We ran PBEsol on 4H-SiC (P63mc) (-1.2% biaxial strain in the (0001) plane) and found that its conduction-band effective mass is 0.34 mₑ. Experimentally, unstrained SiC (4H, P63mc) has an electron mass of 0.4 m_e (per valley with 3 valleys, used for Richardson constant on (0001)). We ran PBEsol on NaMgGaO3 (C2/c) and found that its conduction-band effective mass is 0.32 mₑ. We ran PBEsol on As₂Ba₂Ca (No. 36) (+2.4% biaxial strain in the (001) plane) and found that its conduction-band effective mass is 0.37 mₑ. We ran BLYP on α-N₄Si₃ and found that its conduction-band effective mass is 0.70 mₑ. As measured, N4Si3 (amorphous) has an electron mass of 0.5 m_e (film, approximate value). When AlAs₆Ga₄In (No. 156) is calculated with PBEsol (remark: doubtful: the gap is so narrow that the bands may be inverted), the conduction-band effective mass is 0.03 mₑ. We ran vdW-DF-cx on La₂N₂S₂Zr (No. 187) (remark: doubtful: the gap is so narrow that the bands may be inverted) and found that its conduction-band effective mass is 0.23 mₑ. We ran LDA on a 2D slab of GaTe and found that its conduction-band effective mass is 0.29 mₑ. We ran r²SCAN+rVV10 on pyrochroite H₂MnO₂ (remark: not the ground state) and found that its conduction-band effective mass is 0.40 mₑ. When GeZr2TiO8 (Pmm2) is calculated with LDA, the conduction-band effective mass is 0.57 mₑ. We ran PBE on Li₂MgO₈P₂Pb (No. 147) (+0.8% uniaxial strain along [11-20]) (remark: doubtful) and found that its conduction-band effective mass is 0.72 mₑ. We ran r²SCAN+D3(BJ) on In2TeSe (P3m1) and found that its conduction-band effective mass is 0.10 mₑ. When As₃Ga₄P (No. 8) (-3% biaxial strain in the (001) plane, other dimensions held) is calculated with PBE+D3+SOC, the conduction-band effective mass is 0.15 mₑ. Experiment gives GaP0.25As0.75 (alloy, F-43m) an electron mass of 0.15 m_e (5.7e+18 carriers per cm³, 300 K, n-type, reflectivity and Faraday rotation). When CdGa2S4 (Fd-3m) (+2.4% uniaxial strain along [001]) is calculated with r2SCAN, the conduction-band effective mass is 0.46 mₑ. Experimentally, unstrained CdGa2S4 (I-4) has an electron mass of 0.19 m_e (single crystal, in the basal plane, 10 K, analysis of measured exciton spectra). When GeO₂Sn (No. 129) (-0.8% biaxial strain in the (001) plane) is calculated with LDA, the conduction-band effective mass is 0.23 mₑ. We ran PBE on MgO₂Zn (No. 115) (-2.4% biaxial strain in the (110) plane) and found that its conduction-band effective mass is 0.27 mₑ. When CdMgO₆Sn₂ (No. 146) is calculated with PBE, the conduction-band effective mass is 0.22 mₑ.